How well do first-principles methods describe roterbärite (BiCuPdSe3)?

Volume: calculated: HSE06 23.63 Å³/atom; PBEsol 21.94 Å³/atom; r2SCAN+D3(BJ)-ATM 22.63 Å³/atom; r2SCAN 23.11 Å³/atom; PET-MAD-S 1.6 (machine-learned potential) 23.19 Å³/atom | measured: 22.66 Å³/atom (diffraction)